Simulation summary

Au4Sn3Sb in I4/mmm by DFT-PBEsol => cell volume per atom 22.5 Å3/atom
tetragonal ZrNbPt₁₂Sb₂ in I4/mmm, no. 139 by hybrid DFT (HSE06) => cell volume per atom 16.2 Å3/atom
tetragonal Ti₂AlCN₂ in I4mm, no. 107, P = 8 GPa by hybrid DFT (HSE06) => cell volume per atom 9.0 Å3/atom
tetragonal PtNiAl₂ in I4̄m2, no. 119 by DFT (r2SCAN) => cell volume per atom 13.2 Å3/atom
hexagonal SrHOBr in P6₃mc, no. 186 by DFT-PBEsol => cell volume per atom 19.6 Å3/atom
orthorhombic GaAlBi₂ in Pmm2, no. 25 by PET-OMat-S (machine-learned potential) => cell volume per atom 33.8 Å3/atom
CdGePSb in Cc, P1 order with 67% unlike pairs by DFT-PBEsol => cell volume per atom 26.1 Å3/atom
monoclinic Au₅CoCu₄Bi₂ in Cm, no. 8 by DFT-PBEsol (remark: not the ground state) => cell volume per atom 16.9 Å3/atom
orthorhombic CdAl₂O₄ in Imma, no. 74, under biaxial strain of +1.5% in the (001) plane by r2SCAN+SOC => cell volume per atom 10.7 Å3/atom
hexagonal YCuPb in P6₃/mmc, no. 194 by DFT-PBEsol => cell volume per atom 21.8 Å3/atom
beta-Cr₂N, P = 16 GPa by SevenNet-l3i5 (machine-learned potential) => cell volume per atom 9.3 Å3/atom; vs experiment: Cr2N (P-31m) at ambient pressure: volume = 9.97 Å³/atom (diffraction)
cubic TiOsFeAl in F4̄3m, no. 216 by WC => cell volume per atom 13.2 Å3/atom
triclinic C₂₂H₁₄ in P1̄, no. 2, P = 1 GPa by vdW-DF-C09 (remark: doubtful: it relaxed to a cell whose proportions differ from the given one's by over 8%) => cell volume per atom 8.1 Å3/atom; vs experiment: C22H14 (P-1) at ambient pressure: volume = 9.68 Å³/atom (293 K, diffraction)
Ba2BiVN4 in P4mm by PET-MAD-S 1.6 (machine-learned potential) => cell volume per atom 17.8 Å3/atom
monoclinic Cu₄CdSnS₆ in P2/m, no. 10 by DFT-PBEsol => cell volume per atom 16.6 Å3/atom
rhombohedral ZnBi₂Te in R3m, no. 160 by HSE06+D3(BJ) => cell volume per atom 31.7 Å3/atom
triclinic Cd₂Ge₂PBi₂As in P1, no. 1, P1 site ordering, fraction of unlike pairs = 67% by SevenNet-l3i5 (machine-learned potential) (remark: doubtful: it relaxed to a cell whose proportions differ from the given one's by over 8%) => cell volume per atom 29.8 Å3/atom
orthorhombic MgNb₂S₄ in Imm2, no. 44, P = 4 GPa by SG4 => cell volume per atom 17.2 Å3/atom
tetragonal V₂MnRu₃ in P4/mmm, no. 123 by WC (remark: not the ground state) => cell volume per atom 13.3 Å3/atom
beta-MoSi₂ in P6₂22, no. 180, under biaxial strain of +0.8% in the (101̄0) plane by DFT (r2SCAN) => cell volume per atom 13.5 Å3/atom; vs experiment: unstrained MoSi2 (I4/mmm): volume = 13.42 Å³/atom (diffraction)
tetragonal LiNbIrAl in P4̄2m, no. 111 by DFT-PBEsol => cell volume per atom 14.5 Å3/atom
Ti2VNi3 in R-3m by PET-MAD-S 1.6 (machine-learned potential) => cell volume per atom 12.8 Å3/atom
orthorhombic MoOs₃ in Pmmn, no. 59, under biaxial strain of +0.75% in the (100) plane by r2SCAN+SOC => cell volume per atom 14.5 Å3/atom
orthorhombic KAgO₂ in Cmcm, no. 63 by DFT (r2SCAN) => cell volume per atom 18.6 Å3/atom
cubic Pt₇Pd in Fm3̄m, no. 225, under biaxial strain of +2.25% in the (001) plane by GFN1-xTB (tight binding) => cell volume per atom 17.1 Å3/atom
AlB2-type TaB₂ in P6/mmm, no. 191 by r2SCAN-L => cell volume per atom 9.2 Å3/atom; vs experiment: volume = 8.81 Å³/atom (diffraction)
monoclinic NbSn₂Te₃SSe₂ in Cm, no. 8 by rVV10 => cell volume per atom 29.6 Å3/atom
orthorhombic Ca₂RuPdZn in Imm2, no. 44 by MACE-MPA-0 (machine-learned potential) => cell volume per atom 21.3 Å3/atom
Ta2SnO6 in C2/c by PET-OMAD-S+D3(BJ) (machine-learned potential) => cell volume per atom 12.6 Å3/atom; vs experiment: Ta2SnO6 (Cc): volume = 12.85 Å³/atom (diffraction)
rhombohedral Pt₂SSeTe₂ in R3m, no. 160 by rVV10 => cell volume per atom 23.7 Å3/atom
trigonal Mo₂VSe₂Te₄ in P3m1, no. 156 by rev-vdW-DF2 => cell volume per atom 24.3 Å3/atom
Y3Ru2Zn4 in C2/m, +2% biaxial strain in the (001) plane by PET-OMat-S (machine-learned potential) => cell volume per atom 20.1 Å3/atom